Calculated properties

Sr3SiO [Pnma, orthorhombic] by DFT-HSE06 -> theoretical minimum direct band gap 0.76 eV, density ρ 3.98 g/cm³, decomposition energy (negative if stable) -13 meV atom⁻¹ [experiment: optical gap = 0.84 eV (from a Tauc plot for a direct gap, at room temperature, by diffuse reflectance, on a pressed powder)]
Zr3O3N2 [Cmcm, orthorhombic] by HSE06+D3 -> theoretical minimum direct band gap 4.29 eV, density ρ 5.22 g/cm³, decomposition energy (negative if stable) 46 meV atom⁻¹
RbNaCrO4 [P31c] by DFT-HSE06 -> theoretical minimum direct band gap 4.68 eV
orthorhombic perovskite praseodymium orthogallate by DFT-HSE06 (remark: 4f levels left out) -> theoretical minimum direct band gap 5.64 eV
CaMg3O4 [Imm2, orthorhombic] by DFT-HSE06 -> theoretical minimum direct band gap 4.59 eV
CsSrSiO3(OH) [P21, monoclinic] by r²SCANh -> theoretical minimum direct band gap 5.38 eV, theoretical band gap with SOC 5.38 eV, density ρ 4.00 g/cm³, decomposition energy (negative if stable) 50 meV atom⁻¹
CdSiN2 [Pna21, orthorhombic] by DFT-HSE06 -> theoretical minimum direct band gap 3.39 eV
chalcopyrite copper aluminium diselenide by B3LYP -> theoretical minimum direct band gap 2.43 eV, theoretical band gap with SOC 2.39 eV, density ρ 4.50 g/cm³, decomposition energy (negative if stable) -72 meV atom⁻¹ [experiment: band gap = 2.7 eV, band gap = 2.65 eV, density = 4.7 g/cm³ (chalcopyrite)]